Simulation summary

| compound | space group | system | functional | result | expt. |
|---|---|---|---|---|---|
| NbV<sub>2</sub> | Fd-3m | - | DFT (PBEsol) | softest optical mode frequency at q = 0 (negative if unstable) 183.8 cm-1 | - |
| NaMgAsO4 | I-4 | at 20 GPa | DFT (PBEsol) | volume 11.1 A^3/atom | - |
| Ba<sub>3</sub>Lu<sub>4</sub>O<sub>9</sub> | R3 | - | DFT (r2SCAN) | volume 16.1 A^3/atom | volume 16.24 Å³/atom (diffraction) |
| Ta7Mo | Cmmm | - | PET-OMat-S (machine-learned potential) | softest optical mode frequency at q = 0 (negative if unstable) 86.63 cm-1 | - |